First-principles data

crystal; space group; case; theory; result; experimental value
SnCd4SiO8; No. 10; -; HSE06 hybrid DFT; calculated smallest valence-to-conduction band gap at the same k-point 2.320 eV; -
TlNa2PO4; No. 121; -; optPBE-vdW; calculated smallest valence-to-conduction band gap at the same k-point 3.572 eV; -
Sn2H2Cl4; No. 14; -; r²SCAN+D3(BJ); calculated smallest valence-to-conduction band gap at the same k-point 3.735 eV; -
C6Br6; No. 14; (100) plane strained biaxially by +1.5%; HSE06+D3; "calculated smallest valence-to-conduction band gap at the same k-point 3.684 eV; hole effective mass mh* harmonically averaged over directions 2.329 m₀; strain energy 0.137 meV atom⁻¹; average of the two in-plane principal stresses (tension taken as positive) 0.114 GPa"; -
PbMg3SeTe3; Pmm2; -; HSE06 hybrid DFT; calculated smallest valence-to-conduction band gap at the same k-point 2.485 eV; -
Sn2Cd2SiO8; No. 12; -; HSE06 hybrid DFT; calculated smallest valence-to-conduction band gap at the same k-point 2.637 eV; -
VNb3O10; No. 1; (001) plane strained biaxially by -1.6%; HSE06 hybrid DFT; calculated smallest valence-to-conduction band gap at the same k-point 3.569 eV; -
ZnCd5STe5; No. 25; -; M05; "calculated smallest valence-to-conduction band gap at the same k-point 2.389 eV; median photon energy of the optical transitions 6.194 eV"; -
CsGeSbCl6; No. 149; at the lattice parameters of CsGeSbBr6; GW (G0W0@r²SCAN); calculated smallest valence-to-conduction band gap at the same k-point 4.753 eV; -
PtSiS; No. 29; -; HSE06 hybrid DFT; "calculated smallest valence-to-conduction band gap at the same k-point 2.430 eV; hole effective mass mh* harmonically averaged over directions 0.370 m₀"; -
ZnSnSSe; No. 156; (0001) plane strained biaxially by +2%; evGW0@r²SCAN; calculated smallest valence-to-conduction band gap at the same k-point 1.607 eV; -
C18H10Cl2O2S2; No. 2; -1.5% uniaxial deformation along [100]; rVV10; calculated smallest valence-to-conduction band gap at the same k-point 1.204 eV; unstrained C18H10Cl2O2S2 (P-1): optical gap = 2.08 eV (295 K, optical spectroscopy)
COSe; No. 160; -; HSE06+D3(BJ); "calculated smallest valence-to-conduction band gap at the same k-point 5.312 eV; shear modulus (VRH average) 3.88 GPa; E_Hill 9.69 GPa; C11 9.95 GPa; C12 3.78 GPa; C13 1.12 GPa"; -
Ag4SiCS6; No. 6; -; HSE06 hybrid DFT; "calculated smallest valence-to-conduction band gap at the same k-point 1.229 eV; median photon energy of the optical transitions 5.802 eV"; -
NbTlOBr4; No. 5; (010) biaxial strain, ε∥ = +1.6%, ε⊥ = 0; HSE06 hybrid DFT; calculated smallest valence-to-conduction band gap at the same k-point 2.210 eV; -
Ag2ZnSiS4; Pc; +1.5% uniaxial strain along [001]; B3PW91; calculated smallest valence-to-conduction band gap at the same k-point 3.351 eV; unstrained Ag2ZnSiS4 (Pc): optical gap = 3.28 eV